DFT results

According to r2SCANh, Ba2CuOsO6 [I4/mmm] has a computed band gap of 0.7 eV.
According to DFT-PBE, SmAgGe [P63mc] has a volume of 22 Å³/atom.
According to DFT-PBE, WIr [Pnma] has a volume of 15 Å³/atom. In the lab, WIr (Pmma) shows a volume of 14.78 Å³/atom (diffraction).
According to DFT-r2SCAN, RuRbBrF5 [P21/m] has an energy of formation of -2.1 eV/atom.
According to DFT-r2SCAN, Hf5CoSi4 [P4/mnc] has a computed band gap of 0.0 eV.
At the DFT-r2SCAN level, Rb2PH2 [Cm] shows a computed band gap of 1.7 eV.
At the DFT-PBE level, Ga2Ni6B [Fm-3m] shows a bulk modulus of 180 GPa.
At the DFT-r2SCAN level, Lu2Ca2O5 [R3m] shows a volume of 14 Å³/atom.
At the DFT-r2SCAN level, ReSmB2 [Pnma] shows a bulk modulus of 204 GPa.
According to r2SCAN+rVV10, V3O2F4 [C2] has a volume of 11 Å³/atom.
According to DFT-r2SCAN, GaLaSi [I41md] has a volume of 22 Å³/atom.
According to r2SCAN+rVV10, Lu2CTe [P-3m1] has a volume of 20 Å³/atom.
At the DFT-r2SCAN level, La2S3 [Pnma] shows a net moment of 0.0 μB/atom.
According to r2SCAN+D4, CuTeSeCl [P21/c] has an energy of formation of -0.4 eV/atom.
At the DFT-PBE level, PtCsPS4 [I4/mcm] shows an energy of formation of -0.7 eV/atom.
At the DFT-r2SCAN level, YAuPb [F-43m] shows an energy of formation of -0.8 eV/atom.